Formula	Symmetry	System	Functional	Remark	Result	observed
VZrSe<sub>4</sub>	-	freestanding sheet, +2.4% in-plane biaxial strain	revPBE	-	net magnetic moment μ 0.18 Bohr magnetons per atom	-
Ta2HfC3	Immm	-	LAK	doubtful: it includes the strain energy of another functional's geometry	formation energy -0.84 eV/atom	-
CdB<sub>2</sub>ZrO<sub>6</sub>	#148	+2% isotropic strain within the (0001) plane	rVV10	-	hole effective mass (harmonic mean over directions) 1.259 m_0	-
TaNbAsP	#25	+0.75% isotropic strain within the (001) plane	DFT (PBE)	-	volume per atom 16.9 A^3/atom	-
alpha-zirconium	#194	+2% isotropic strain within the (10-10) plane	DFT (PBE)	-	lattice parameter c 5.275 Å; crystal density 6.329 g/cc; average nearest-neighbor distance 3.208 Å; distance from zirconium to the closest atom in its first coordination shell 3.208 Å; largest Zr–ligand distance in the first coordination shell 3.298 Å; relative change in the (10-10) interplanar spacing -1.733 %	unstrained Zr (hcp, P63/mmc): a = 3.22, c = 5.2 Å; unstrained Zr (hexagonal, P63/mmc): density 6.49 g/cm³
LiYCo<sub>6</sub>O<sub>8</sub>	#146	-	r2SCAN meta-GGA	-	net magnetic moment μ 0.00 Bohr magnetons per atom	-
platinum diselenide (PtSe<sub>2</sub>)	-	freestanding sheet, ΔL/L<sub>0</sub> = +2.4% along the in-plane direction orthogonal to a shortest lattice vector, other dimensions clamped	HSE06 hybrid DFT	-	computed energy gap 1.92 eV	-
Ba2OsAlSe6	Fm-3m	-	MACE-MPA-0 (machine-learned potential)	-	formation energy -0.82 eV/atom	-
W2Sn2S5Se3	Cm	-	PET-OMat-S (machine-learned potential)	doubtful: it includes the strain energy of another functional's geometry	formation energy -0.33 eV/atom	-
CdSnSb2	P3m1	at 3 GPa	PW91	-	DOS near E<sub>F</sub> (about ±0.2 eV) 0.255 states/eV per atom; average Fermi velocity 3.444 10⁵ m/s	-
GaN	-	sheet	GFN1-xTB (tight binding)	-	frequency of the lowest Γ-point optical mode (negative values denote imaginary frequencies) 141.6 cm^-1	-
Pt<sub>6</sub>AgZn	#123	-	PET-OMAD-S (machine-learned potential)	-	elastic tensor component C<sub>44</sub> 92.00 GPa	-
magnesium peroxide (MgO<sub>2</sub>)	#166	[1-100], [0001] shear strain component = +5.4%	DFT-LDA	-	computed lowest direct bandgap 2.529 eV	MgO2 (Pa-3): optical gap 4.41 eV (nanostructure, UV-Vis absorption)
LaCrGe<sub>3</sub>	#194	FM	LDA (VWN)	-	net magnetic moment μ 0.25 Bohr magnetons per atom	LaCrGe3 (hexagonal, P63/mmc): saturation moment per atom 0.25 μB
A-gadolinia	-	-	DFT (PBEsol)	-	crystal density 8.677 g/cc; average nearest-neighbor distance 2.299 Å; cell parameter a 3.705 Å; lattice parameter c 5.835 Å; mean bond length between the Gd site and its 7 nearest neighbours 2.393 Å	Gd2O3 (cubic D5_3, Ia-3): density 7.407 g/cm³
SnSiO<sub>4</sub>	#5	-	DFT-LDA	-	computed lowest direct bandgap 3.118 eV	-
ScGaN2	P4/mmm	on the lattice of ScAlN2	WC	-	computed energy gap 0.00 eV	-
Ba<sub>2</sub>BiNbO<sub>6</sub>	#225	-	DFT (PBE)	-	electron effective mass m* 0.97 m_0	-
Ta2O5	Pmmn	-1.5% uniaxial strain along [001]	DFT (PBEsol)	-	electron effective mass m* 0.40 m_0	-
cubic BTO	-	-	AM05	-	volume per atom 12.7 A^3/atom	volume 12.89 Å³/atom (diffraction)
Nb<sub>2</sub>Si<sub>3</sub>C<sub>5</sub>	#156	-	MACE-MPA-0 (machine-learned potential)	without LO-TO splitting	ω<sub>max</sub>(Γ) 782 cm^-1	-
PdFe<sub>2</sub>	#12	-	DFT (PBEsol)	not the ground state	net magnetic moment μ 0.00 Bohr magnetons per atom	-
In<sub>2</sub>CuSn	#164	-	DFT (PBE)	doubtful	average Fermi velocity 8.697 10⁵ m/s	-
KLaFeTaO<sub>6</sub>	#216	-	DFT (PBE)	doubtful	volume per atom 12.0 A^3/atom	-
titanium(IV) sulfide (TiS<sub>2</sub>)	#164	-3% isotropic strain within the (0001) plane	GFN1-xTB (tight binding)	doubtful: it relaxed to a cell whose proportions differ from the given one's by over 8%	frequency of the lowest Γ-point optical mode (negative values denote imaginary frequencies) 236.6 cm^-1	-
AgCrS2	R3m	-	SevenNet-0 (machine-learned potential)	-	volume per atom 18.5 A^3/atom	volume 18.11 Å³/atom (diffraction)
Ga<sub>2</sub>BAl<sub>3</sub>N<sub>6</sub>	#157	(0001)-plane biaxial strain: +2%, cell clamped out of plane	HSE06@PBE	-	computed lowest direct bandgap 4.334 eV	-
Hf<sub>2</sub>ZrTiN<sub>4</sub>	#25	-	PET-MAD-S 1.6 (machine-learned potential)	-	incompressibility 220 GPa	-
RhCu2Al3	Fmm2	at 2.5 GPa	DFT (PBEsol)	-	volume per atom 13.6 A^3/atom	-
cubic CsO4Cl	F-43m	+3.6% biaxial strain in the (111) plane	RPBE	without LO-TO splitting	ω<sub>max</sub>(Γ) 1033 cm^-1	-
HfPtSe<sub>4</sub>	#10	-	optB88-vdW	doubtful: the gap is so narrow that the bands may be crossed or inverted	computed energy gap 0.06 eV	-
IrCoAl<sub>2</sub>	#123	-	DFT (PBE)	-	DOS near E<sub>F</sub> (about ±0.2 eV) 0.250 states/eV per atom; average Fermi velocity 4.981 10⁵ m/s; spin polarization near E<sub>F</sub> 32.35 %; largest local magnetic moment (spin contribution) 0.377 μ_B	-